First-principles data

Compound, Symmetry, System, Functional, Remark, Result, lab value
TaWMoP3, Cm, -, r²SCAN, -, density of states N(E) averaged over approximately EF ± 0.4 eV 0.427 states/eV per atom, -
Ag3Co7Rh2, "P3m1, no. 156", "Al-on-Co substitution (AlCo) (site 7 of 7), 14.3% Al", GGA-PBE, -, density of states N(E) averaged over approximately EF ± 0.4 eV 0.936 states/eV per atom; spin polarisation of the electronic states near the Fermi level -49.67 %; M_tot per cell 11.14 μB; highest spin moment of any atom 1.853 μB, -
SSeSn, "P3m1, no. 156", "neutral S vacancy (VS) (site 4 of 4), 36-atom cell", PBE0@PBE, -, calculated maximum gap around the Fermi energy 1.737 eV; calculated gap between the highest occupied and lowest unoccupied levels 1.737 eV, "SSeSn (alloy, P-3m1): band gap 1.59 eV (nanostructure, diffuse reflectance)"
PtTe, "R-3m, no. 166", "neutral interstitial N atom (N_i), 28-atom cell, Te-rich", GGA-PBE, -, formation energy 3.04 eV, -
C2TaV, "I41/amd, no. 141", "W-on-Ta substitution (W_Ta), 1 in 8", GGA-PBE, -, density of states N(E) averaged over approximately EF ± 0.4 eV 0.513 states/eV per atom, -
AsCu2, "P4/nmm, no. 129", "(100) surface, 9.4 Å film", GGA-PBE, doubtful: it includes the strain energy of another functional's geometry, surface energy 0.73 J m-2, -
NbW3Ti2C6, C2/m, "(010) surface, 4.6 Å film", GGA-PBEsol, -, mean distance to the closest neighbouring atom 2.089 Å; separation of the film's two opposite outermost atomic planes 3.138 Å; separation of the closest pair of atoms 2.044 Å, -
InGa2Al2P5, R3m, "(11-20) surface, 7.8 Å film", GGA-PBEsol, -, mean distance to the closest neighbouring atom 2.353 Å; separation of the film's two opposite outermost atomic planes 6.825 Å; separation of the closest pair of atoms 2.314 Å, -
CPbSiSn, "Pmm2, no. 25", -, rev-vdW-DF2, -, volume per atom 22.7 Å3/atom, -
CaF8Zn3, "Pm-3m, no. 221", -, SevenNet-0 (machine-learned potential), -, highest zone-center phonon frequency of the computed cell 438.2 1/cm, -
α-molybdenum(III) chloride, -, "two-dimensional structure, 2 layers", rev-vdW-DF2, -, energy of cleavage 0.23 J m-2, -
bixbyite indium sesquioxide, -, -, AM05, -, calculated maximum gap around the Fermi energy 0.855 eV; calculated gap between the highest occupied and lowest unoccupied levels 0.855 eV, band gap 2.8 eV (indirect)
Tl, P63/mmc, "Pb substituting for Tl, under -1% of biaxial strain in the (0001) plane, 1 in 36", SevenNet-0 (machine-learned potential), -, substitutional energy -0.10 eV, -
SSeSi, -, two-dimensional structure, LDA, doubtful, valence band maximum below the vacuum level 6.06 eV, -
In2SeTe, "Cm, no. 8", "two-dimensional structure, 2 layers", r2SCAN+D3(BJ), doubtful, valence band maximum below the vacuum level 5.44 eV, -
As2In3Sb, "I-4m2, no. 119", "Si-on-Sb substitution (SiSb), 1 in 5", GGA-PBE, -, a-axis length 4.436 Å; unit-cell edge length c 19.10 Å; average nearest-neighbor distance at the 4-coordinate dopant site 2.617 Å; volumetric strain based on volume per atom -1.802 %, -
PtS2Se2Sn, "Pm, no. 6", "two-dimensional structure, 1 layer", PET-MAD-S 1.6 (machine-learned potential), doubtful: it includes the strain energy of another functional's geometry, heat of formation -0.44 eV per atom, -
CoFe, Cmmm, "(010) surface, 4.0 Å film", GGA-PBEsol, -, density of states N(E) averaged over approximately EF ± 0.2 eV 0.885 states/eV per atom; spin polarisation of the electronic states near the Fermi level -62.33 %; highest spin moment of any atom 2.798 μB, -
SSeW, "P-3m1, no. 164", "two-dimensional structure, 1 layer", HSE06@PBE, doubtful, valence band maximum below the vacuum level 6.01 eV, -
hexagonal lanthanum oxysulphide, -, "(10-11) surface, 6.2 Å film", PBE0@PBE, -, "calculated direct gap Eg,dir 5.199 eV", -
GeAs, I4mm, "(100) surface, 13.1 Å film", GGA-PBE, -, mean distance to the closest neighbouring atom 2.517 Å; separation of the film's two opposite outermost atomic planes 11.08 Å; separation of the closest pair of atoms 2.501 Å, -
Mo3ReS7Te, "P3m1, no. 156", "neutral interstitial F atom (F_i), 36-atom cell", r2SCAN+D3(BJ), -, largest host-atom relaxation distance 0.237 Å, -
chalcopyrite silver gallium diselenide, -, "(110) surface, 4.3 Å film", GGA-PBEsol, -, valence band maximum below the vacuum level 5.95 eV, -
O4TiV, "Pmn21, no. 31", "(100) surface, 5.6 Å film", GGA-PBEsol, -, magnetic moment per atom 0.17 μB per atom, -
Al4Bi2PSb, "P3m1, no. 156", "neutral P vacancy (VP), 32-atom cell, from the pure elements", SCAN, -, formation energy 3.35 eV, -
MoRh, P-6m2, "(11-20) surface, 8.2 Å film", GGA-PBEsol, -, density of states N(E) averaged over approximately EF ± 0.2 eV 1.226 states/eV per atom, -
AlCu, "P4/mmm, no. 123", "(110) surface, 11.8 Å film", PW91, -, density of states N(E) averaged over approximately EF ± 0.2 eV 0.345 states/eV per atom, -
PdRuSi4, "R-3m, no. 166", "(11-20) surface, 4.0 Å film", GGA-PBE, -, work function 4.68 eV, -
Pt2Ni2Ga3Al3, Pm, -, GGA-PBE, -, a-axis length 5.100 Å; lattice parameter b 4.165 Å; unit-cell edge length c 7.224 Å; ρ_calc 8.633 g cm⁻³; mean distance to the closest neighbouring atom 2.489 Å; conventional-cell β 90.06 deg, -
lithium zinc antimonide (LiZnSb), "Pmmn, no. 59", "Sr-on-Li substitution (SrLi), under +0.5% of biaxial strain in the (100) plane, 1 in 8", GGA-PBE, -, density of states N(E) averaged over approximately EF ± 0.4 eV 0.127 states/eV per atom, -
orthorhombic barium diiodide, "Pnma, no. 62", "Se-on-I substitution (SeI) (3-fold site), 12.5% Se", r2SCAN+D3(BJ), -, M_tot per cell 1 μB; highest spin moment of any atom 0.338 μB, -
M'-yttrium orthotantalate, "P2/c, no. 13", -, PBE0@PBE, -, calculated band-gap energy 6.65 eV, "band gap 5.1 eV (powder, absorption edge and luminescence excitation)"